trigonal CMoSTa (No. 156)
functional: AM05
E_f: -0.43 eV per atom

hexagonal ScCdGe (scandium cadmium germanide) (No. 186)
functional: SevenNet-l3i5 (machine-learned potential)
E_f: -0.38 eV per atom

Au2CuAl (I-4m2)
functional: AM05
E_f: -0.28 eV per atom

hexagonal Au₂BiSn intermetallic (No. 187)
functional: MACE-MPA-0 (machine-learned potential)
E_f: -0.12 eV per atom

rhombohedral ordered In₀.₅Ga₀.₅N (No. 160)
functional: LDA
E_f: -0.42 eV per atom

TaWVRu (F-43m)
functional: r²SCAN
E_f: -0.17 eV per atom

trigonal B₂NP (No. 156)
functional: revTPSS
remark: doubtful: it includes the strain energy of another functional's geometry
E_f: -0.22 eV per atom

β-N₄Si₃, initial structure: P63/m
functional: GGA-PBE
remark: doubtful: it includes the strain energy of another functional's geometry
E_f: -1.09 eV per atom
lab value: formation enthalpy -828 kJ/mol (powder, 298.15 K, fluorine combustion calorimetry)

monoclinic ordered CdTe₀.₇₅S₀.₂₅ (No. 8)
functional: GGA-PBEsol
E_f: -0.41 eV per atom

hexagonal CNb₂P (No. 194)
functional: BLYP
E_f: -0.79 eV per atom

ZrTi3Ni4Sn4 (P-43m)
functional: GGA-PBE
E_f: -0.57 eV per atom

trigonal C₂HfSi (No. 156)
functional: GGA-PBE
E_f: -0.06 eV per atom

cubic ordered Hf₀.₇₅Ti₀.₂₅N (No. 221)
functional: revPBE
remark: doubtful: it includes the strain energy of another functional's geometry
E_f: -1.72 eV per atom

cubic HI₃Na₄ (No. 221)
functional: GGA-PBE
E_f: -0.97 eV per atom

trigonal C₂Hf₂NTa (No. 164)
functional: GGA-PBE
E_f: -1.17 eV per atom

tetragonal NbWC (niobium tungsten carbide) (No. 129)
functional: SevenNet-0 (machine-learned potential)
E_f: -0.39 eV per atom